Computed values

Compound & Symmetry & System & experiment & Theory & Result \\
\hline
Ti3As & Pm-3n, no. 223 & - & - & r2SCAN & calculated density 5.777 g/cm^3; ⟨dNN⟩ 2.578 Å; unit-cell parameter a 5.008 Å; average nearest-neighbor distance at the 14-coordinate Ti site 2.910 Å \\
Ca3TaTi2O9 & P-3m1, no. 164 & - & - & r2SCAN & calculated density 5.003 g/cm^3; ⟨dNN⟩ 2.097 Å; unit-cell parameter a 5.522 Å; cell parameter along the c axis 6.799 Å; average nearest-neighbor distance at the 12-coordinate Ca site 2.768 Å \\
SrPt4O8 & R-3m, no. 166 & - & - & r2SCAN & calculated density 8.145 g/cm^3; ⟨dNN⟩ 2.105 Å; unit-cell parameter a 6.400 Å; cell parameter along the c axis 17.17 Å; average nearest-neighbor distance at the 6-coordinate Pt site 2.086 Å \\
SrMgSn2Se4 & Imma, no. 74 & Imma ordering, 46% unlike pairs & - & r2SCAN & calculated density 5.117 g/cm^3; ⟨dNN⟩ 2.936 Å; unit-cell parameter a 8.483 Å; b lattice parameter 8.490 Å; cell parameter along the c axis 11.99 Å \\
full-Heusler Ni2MnAl & - & - & a = 5.818 Å (powder, X-ray diffraction) & PBEsol & calculated density 7.098 g/cm^3; ⟨dNN⟩ 2.474 Å; unit-cell parameter a 5.714 Å; average nearest-neighbor distance at the 8-coordinate Al site 2.474 Å \\
Ga2AlNSb2 & P3m1, no. 156 & - & - & r2SCAN & calculated density 5.128 g/cm^3; ⟨dNN⟩ 2.307 Å; unit-cell parameter a 3.992 Å; cell parameter along the c axis 19.90 Å; average nearest-neighbor distance at the 4-coordinate Sb site 2.598 Å \\
Ba2Sr2TiGeS8 & Pm, no. 6 & - & - & HSE06 & calculated density 3.620 g/cm^3; ⟨dNN⟩ 2.468 Å; unit-cell parameter a 6.835 Å; b lattice parameter 6.786 Å; cell parameter along the c axis 8.608 Å; cell angle beta (conventional cell) 108.2 ° \\
Ti4NbMoNi2 & P4/mmm & - & - & r2SCAN & calculated density 6.930 g/cm^3; ⟨dNN⟩ 2.671 Å; unit-cell parameter a 4.414 Å; cell parameter along the c axis 6.120 Å; average nearest-neighbor distance at the 8-coordinate Nb site 2.716 Å \\
MoRu2Ni & P4/mmm, no. 123 & - & - & r2SCAN & calculated density 11.16 g/cm^3; ⟨dNN⟩ 2.640 Å; unit-cell parameter a 3.810 Å; cell parameter along the c axis 3.656 Å; average nearest-neighbor distance at the 12-coordinate Mo site 2.658 Å \\
GaB3N3P & Amm2, no. 38 & - & - & r2SCAN & calculated density 2.827 g/cm^3; ⟨dNN⟩ 1.531 Å; unit-cell parameter a 2.561 Å; b lattice parameter 7.424 Å; cell parameter along the c axis 10.82 Å; average nearest-neighbor distance at the 2-coordinate Ga site 1.993 Å \\
BaAl2ZrO6 & P4/mmm, no. 123 & - & - & PBEsol & calculated density 5.997 g/cm^3; ⟨dNN⟩ 2.001 Å; unit-cell parameter a 3.746 Å; cell parameter along the c axis 7.470 Å; average nearest-neighbor distance at the 12-coordinate Ba site 2.786 Å \\
AgCeCu2 & P63/mmc & - & - & PBEsol & calculated density 8.660 g/cm^3; ⟨dNN⟩ 2.718 Å; unit-cell parameter a 4.440 Å; cell parameter along the c axis 8.424 Å; average nearest-neighbor distance at the 6-coordinate Ag site 2.672 Å \\